| Crystal | Symmetry | System | Theory | Remark | Result | observed |
|---|---|---|---|---|---|---|
| AuCu | Pm-3m | - | HSE06 | - | calculated band gap 0.0 eV | - |
| LaScPt2Zn | I-4m2 | -3% biaxial strain in the (001) plane | HSEsol | without LO-TO splitting | highest zone-center phonon frequency 268 cm⁻¹ | - |
| NaAsTe$_{2}$ | R3m, No. 160 | - | PBEsol | - | bulk modulus 35 GPa | - |
| ZrVC$_{2}$ | P6$_{3}$/mmc, No. 194 | - | MACE-MPA-0 (machine-learned potential) | doubtful: it relaxed to a cell whose proportions differ from the given one's by over 8% | elastic constant C44 174.8 GPa; Poisson's ratio (Hill average) 0.272; longitudinal speed of sound in a polycrystal 8.719 km/s; transverse speed of sound in a polycrystal 4.878 km/s; elastic Debye temperature 731.0 K | - |
| SrBiBS$_{4}$ | C2/m, No. 12 | (100) plane strained biaxially by +2.4% | PBEsol | - | volume 23 Å³ per atom | - |
| SiGe | I2$_{1}$2$_{1}$2$_{1}$, No. 24 | - | GFN1-xTB (tight binding) | - | volume 23 Å³ per atom | - |
| γ-TiAl | - | - | AM05 | - | lowest optical phonon at the zone centre (negative if imaginary) 275.9 cm⁻¹ | - |
| laitakarite (Bi$_{4}$Se$_{3}$) | R-3m, No. 166 | uniaxial [1-100] strain of -4.5% | rVV10 | without LO-TO splitting | highest zone-center phonon frequency 157 cm⁻¹ | - |
| 3R-YCuO$_{2}$ | - | - | LDA | - | volume 15 Å³ per atom | - |
| CoCuAl4 | R-3m | - | optB86b-vdW | - | volume 15 Å³ per atom | - |
| rock-salt TiN | Fm-3m | - | SCAN | - | volume 9 Å³ per atom | volume 9.51 Å³/atom (diffraction) |
| CdZn$_{5}$Se$_{6}$ | P3m1, No. 156 | with the lattice vectors of MgZn$_{5}$Se$_{6}$ | PBEsol | without LO-TO splitting | highest zone-center phonon frequency 245 cm⁻¹ | - |
| TiP$_{2}$S$_{6}$ | R3, No. 146 | - | LDA | - | mean electron effective mass 1.17 electron masses | - |
| Ta2Si | I4/mcm | +3% biaxial strain in the (001) plane, other dimensions held | r²SCAN | - | lowest optical phonon at the zone centre (negative if imaginary) 104.7 cm⁻¹ | - |
| BaSr$_{2}$Mn$_{2}$O$_{8}$ | R3m, No. 160 | - | HSE06 | - | density 4.850 g/cm³; mean distance to the nearest neighbour 1.866 Å; lattice constant a 5.623 Å; lattice constant c 20.65 Å; mean distance from Ba to its 6 nearest neighbours 2.748 Å; mean distance from Sr to its 6 nearest neighbours 2.691 Å | - |
| Hf1 K2 Pb1 Te4 | P2/m | - | HSE06 | - | calculated band gap 0.9 eV | - |
| YCrF$_{6}$ | R-3, No. 148 | (0001) plane strained biaxially by -3% | HSE06 | doubtful: two programs disagree under PBEsol | lattice constant c 14.27 Å; strain normal to the (0001) plane 1.121 % | - |
| Ge2N2O | Cmc21 | +2% uniaxial strain along [010] | PET-MAD-S 1.6 (machine-learned potential) | - | volume 14 Å³ per atom | unstrained Ge2N2O (Cmc21): volume 13.68 Å³/atom (diffraction) |
| BiTeF | P3m1, No. 156 | uniaxial [11-20] strain of +0.8% | rVV10 | - | volume 26 Å³ per atom | - |
| TiTaMoIr | F-43m | - | RPA@r2SCAN | - | formation energy -0.6 eV per atom | - |
| Ba$_{2}$Cd$_{2}$In | Immm, No. 71 | - | r²SCAN | - | density of states within about 0.2 eV of the Fermi level 0.734 states/eV per atom; Drude plasma energy (mean over directions) 3.385 eV; resistivity times mean free path, ρλ (mean over directions) 20.87 10⁻¹⁶ Ω m² | - |
| Ti$_{2}$Cr | Cmcm, No. 63 | uniaxial [010] strain of +1.2% | PET-MAD-S 1.6 (machine-learned potential) | - | volume 15 Å³ per atom | - |
| KCuS | Cmcm, No. 63 | - | PET-MAD-S 1.6 (machine-learned potential) | - | volume 22 Å³ per atom | - |
| TaNbV$_{2}$Al$_{2}$ | Imm2, No. 44 | - | PBEsol | - | density of states within about 0.4 eV of the Fermi level 0.861 states/eV per atom; highest zone-centre vibration of the computed cell 519.5 cm⁻¹; energy of mixing from TaVAl and NbVAl in the Imma structure 2.022 meV/atom | - |
| Zr2RuIn | P4/mmm | on the lattice of Zr2FeIn | PBEsol+SOC | - | density of states within about 0.2 eV of the Fermi level 0.792 states/eV per atom | - |
| Rh$_{5}$Cd | P4/mmm, No. 123 | - | PET-OMat-S (machine-learned potential) | - | volume 15 Å³ per atom | - |
| LuCuO$_{2}$ | P6$_{3}$/mmc, No. 194 | - | HSE06 | - | calculated band gap 4.0 eV | - |
| Ti$_{2}$Pt$_{3}$ | I4/mmm, No. 139 | - | PET-OMat-S (machine-learned potential) | - | shear modulus (Hill average) 65.84 GPa; Young's modulus (Hill average) 176.6 GPa; elastic constant C11 270.9 GPa; elastic constant C12 110.9 GPa; elastic constant C13 154.8 GPa; elastic constant C33 299.5 GPa | - |
| ScYTl$_{2}$Te$_{3}$S | Pm, No. 6 | - | r²SCAN | - | calculated band gap 1.0 eV | - |
| Sc$_{2}$Se$_{3}$ | R-3m, No. 166 | - | r2SCAN+rVV10 | - | calculated smallest direct gap 2.126 eV | Sc2Se3 (Fddd): band gap 2.13 eV |
| Be$_{2}$CuAlS$_{4}$ | I-42m, No. 121 | - | evGW0@PBEsol | - | calculated band gap 3.5 eV | - |
| La$_{2}$Zr$_{2}$O$_{5}$Te$_{2}$ | I4/mmm, No. 139 | 9 GPa | HSE06 | - | change in volume -11.17 % | - |